Experimentally, ILi (Fm-3m) has a volume of 27.00 Å³/atom (diffraction). Within BLYP, NaCl-type ILi is found to have a volume of 29.5 Å³ per atom.